| Formula | Symmetry | expt. | Functional | Average volume per atom [Å³ per atom] |
|---|---|---|---|---|
| Ga₃Pd₂Gd | P6/mmm, #191 | - | DFT (r2SCAN) | 17 |
| In₂SiSe₃ | P1̄, #2 | - | r2SCAN+rVV10 | 28 |
| Li4TiS4 | I-42m | - | r2SCAN+rVV10 | 20 |
| HfMoO2(PO4)2 | P4/n | - | DFT (r2SCAN) | 12 |
| InNi₄Tm | F4̄3m, #216 | volume 14.25 Å³/atom (diffraction) | DFT (r2SCAN) | 14 |
| BaNiSi2 | Cmcm | - | DFT (r2SCAN) | 20 |
| Cd₃Ag₂Cl₈ | R3̄m, #166 | - | r2SCAN+rVV10 | 25 |
| RhTh | Cmcm, #63 | - | r2SCAN+rVV10 | 23 |
| Ca2YMg4Ge4 | Immm | - | DFT (r2SCAN) | 22 |
| ZrRb₂F₆ | P3̄m1, #164 | volume 17.60 Å³/atom (diffraction) | DFT (r2SCAN) | 17 |
| cubic NbScPb₂O₆ | - | - | DFT (r2SCAN) | 13 |
| ScAc₂SiAs | P4/nmm, #129 | - | DFT (r2SCAN) | 31 |
| SnThF₆ | P2₁, #4 | - | r2SCAN+rVV10 | 14 |
| PbGeS₂ | P1, #1 | - | r2SCAN+rVV10 | 24 |
| BiPtCaLi | F4̄3m, #216 | - | DFT (r2SCAN) | 20 |
| Ta2RuPtSn2 | P-4m2 | - | DFT-PBE | 20 |
| Au₃Li | Pm3̄m, #221 | volume 15.68 Å³/atom (diffraction) | DFT-PBE | 17 |
| NbFeRa₂O₆ | P6₃mc, #186 | - | DFT (r2SCAN) | 15 |
| Al₄Pa | Cmcm, #63 | - | DFT (r2SCAN) | 19 |
| Ir₂AcB₂ | I4/mmm, #139 | - | DFT (r2SCAN) | 17 |
| BeCN2 | Pnma | - | r2SCAN+rVV10 | 8 |
| LaPdGe | Pmmn | - | DFT (r2SCAN) | 22 |
| Mg₂LiF₅ | P2₁/m, #11 | - | DFT (r2SCAN) | 11 |
| Li2TiTeO6 | Pnn2 | - | DFT (r2SCAN) | 10 |
| Ba₃O₅H₄ | R3̄m, #166 | - | vdW-DF-cx | 16 |
| AlKSi | P4/nmm, #129 | - | DFT (r2SCAN) | 25 |
| Cu₂GdSi₂ | I4/mmm, #139 | volume 15.37 Å³/atom (diffraction) | DFT (r2SCAN) | 16 |
| Cd₂P₂O₇ | C2/m, #12 | Cd2P2O7 (P-1): volume 12.12 Å³/atom (292 K, diffraction) | r2SCAN+D4 | 12 |
| SnHfS₃ | Pnma, #62 | volume 23.42 Å³/atom (diffraction) | r2SCAN+rVV10 | 24 |
| ZrPS | Immm | - | DFT-PBE | 18 |
| LaSrH₅ | P4/mmm, #123 | - | DFT (r2SCAN) | 13 |
| CuZrGeAs | P4/nmm, #129 | - | DFT (r2SCAN) | 17 |